First-principles data

Q: What does DFT-PBEsol give for CsNaSb (space group I4/mmm)?
A: The cell volume per atom is 40.6 Å³ per atom.

Task: estimate the optB88-vdW result for a neutral O vacancy (site 2 of 6) in ScZn3AlO6 (space group R3m) (33-atom cell, from the pure elements) (remark: doubtful: it includes the strain energy of another functional's geometry).
Answer: energy of formation 4.16 eV

Task: estimate the DFT (LDA) result for Mn4SnO8 (space group C2/m, no. 12) (remark: not the ground state).
Answer: computed E_LUMO − E_HOMO 0.151 eV

Q: What does DFT (r2SCAN) give for a zinc-on-tin substitution (Zn_Sn) (site 3 of 3) in Ca2Ag3AlSn4 (space group C222, no. 21) (1 in every 12 substituted) (remark: doubtful)?
A: The substitution energy is 0.38 eV.

Task: estimate the DFT (r2SCAN) result for N substituting for O (site 1 of 3) in CdO (space group R3m) (1 in 12).
Answer: unit-cell parameter a 3.597 Å, cell length c 26.23 Å, average distance from the dopant site to its 4 nearest neighbors 2.188 Å and relative change in volume per atom 0.194 %

Q: What does hybrid DFT (HSE06) give for BaCrSn2F8 (space group P-1)?
A: The computed largest energy gap near the Fermi level is 3.051 eV, the computed E_LUMO − E_HOMO is 3.051 eV and the maximum local spin moment is 3.189 Bohr magnetons.

Task: estimate the HISS result for IrSn (space group P-3m1, no. 164).
Answer: density of states N(E) averaged over approximately EF ± 0.4 eV 0.282 states/eV per atom

Task: estimate the hybrid DFT (HSE06) result for a molybdenum-on-chromium substitution (Mo_Cr) in C40 CrSi2 (space group P6_222, no. 180) (1 in every 9 substituted).
Answer: computed largest energy gap near the Fermi level 1.287 eV and computed E_LUMO − E_HOMO 1.287 eV
In experiments on undoped CrSi2 (P6222), the band gap is 0.35 eV.

Q: What does hybrid DFT (HSE06) give for Y6Sb5Se (space group C2/m, no. 12)?
A: The density of states N(E) averaged over approximately EF ± 0.4 eV is 0.170 states/eV per atom.

Q: What does DFT (LDA) give for the MoCu4 (1 1 0) surface (space group I4/mmm, no. 139) (7.2 Å thick film)?
A: The density of states N(E) averaged over approximately EF ± 0.2 eV is 0.590 states/eV per atom.

Q: What does hybrid DFT (HSE06) give for a (11-20) film of PtPdNi2 (about 8 Å thick)?
A: The density of states N(E) averaged over approximately EF ± 0.2 eV is 0.266 states/eV per atom, the spin polarization ratio near the Fermi energy is -24.70 % and the maximum local spin moment is 1.266 Bohr magnetons.

Q: What does DFT (r2SCAN) give for a germanium-on-gallium substitution (Ge_Ga) in Zr6CuGa2 (space group P31m, no. 157) (1 in every 12 substituted)?
A: The unit-cell parameter a is 7.781 Å, the cell length c is 3.466 Å, the average distance from the dopant site to its 9 nearest neighbors is 2.906 Å and the relative change in volume per atom is -0.083 %.

Task: estimate the r2SCAN-L result for a neutral vacancy on the nickel sublattice (V_Ni) (site 3 of 3) in Ni7B3 (space group P6_3mc, no. 186) (40 atoms/cell).
Answer: density of states N(E) averaged over approximately EF ± 0.4 eV 0.585 states/eV per atom

Task: estimate the DFT (LDA) result for Mo2SeS3 (space group Pm, no. 6).
Answer: computed electronic band gap 0.87 eV
In the lab, Mo2SeS3 (alloy, P63/mmc) shows an optical gap of 1.79 eV (1 layer, photoluminescence).

Q: What does DFT (r2SCAN) give for a nitrogen-on-oxygen substitution (N_O) (site 3 of 3) in Y3PO3 (space group P-1, no. 2) (1 in every 12 substituted)?
A: The unit-cell parameter a is 3.653 Å, the unit cell dimension b is 6.717 Å, the cell length c is 10.42 Å, the average distance from the dopant site to its 4 nearest neighbors is 2.247 Å and the relative change in volume per atom is 0.611 %.

Task: estimate the EV93 result for SrSb2 (space group P2_1/m, no. 11).
Answer: density of states N(E) averaged over approximately EF ± 0.2 eV 0.077 states/eV per atom

Q: What does rVV10 give for a neutral interstitial lithium atom (Li_i) in PbGe2Br6 (space group R-3m, no. 166) (36 atoms/cell) (remark: doubtful)?
A: The total spin moment per cell is 0.208 Bohr magnetons and the maximum local spin moment is 0.030 Bohr magnetons.

Task: estimate the DFT (r2SCAN) result for a neutral vacancy on the lanthanum sublattice (V_La) in LaRu2Sb2 (space group P4/nmm, no. 129) (30 atoms/cell).
Answer: average outward displacement of the defect's nearest neighbors -0.005 Å and maximum displacement of a host atom from its unrelaxed position 0.037 Å

Task: estimate the DFT-PBEsol result for the MgCd2ZnO4 (0 1 0) surface (space group C2/m, no. 12) (4.7 Å thick film).
Answer: surface energy σ 1.60 J m-2

Q: What does r2SCAN+D3(BJ) give for the CsRbBr2F2 (1 0 0) surface (space group I4mm, no. 107) (8.3 Å thick film)?
A: The surface energy σ is 0.34 J m-2.

Q: What does DFT (r2SCAN) give for the Ba2VO4 (0 0 1) surface (space group I4/mmm, no. 139) (13.3 Å thick film)?
A: The average nearest-neighbour interatomic distance is 2.155 Å, the film thickness t from the outermost nuclear positions is 10.26 Å and the closest atom–atom distance is 1.849 Å.

Task: estimate the TM result for the ZnSnPSb (0 1 0) surface (space group Cc, no. 9) (12.7 Å thick film).
Answer: computed electronic band gap 0.43 eV

Q: What does DFT (r2SCAN) give for the MgPt8 (1 1 0) surface (space group I4/mmm, no. 139) (11.7 Å thick film)?
A: The average nearest-neighbour interatomic distance is 2.723 Å, the film thickness t from the outermost nuclear positions is 9.704 Å and the closest atom–atom distance is 2.695 Å.

Q: What does DFT (LDA) give for In substituting for V in V2PdAuS4 (space group P-3m1) (1 in 8) (remark: doubtful: it includes the strain energy of another functional's geometry)?
A: The substitution energy is 5.83 eV.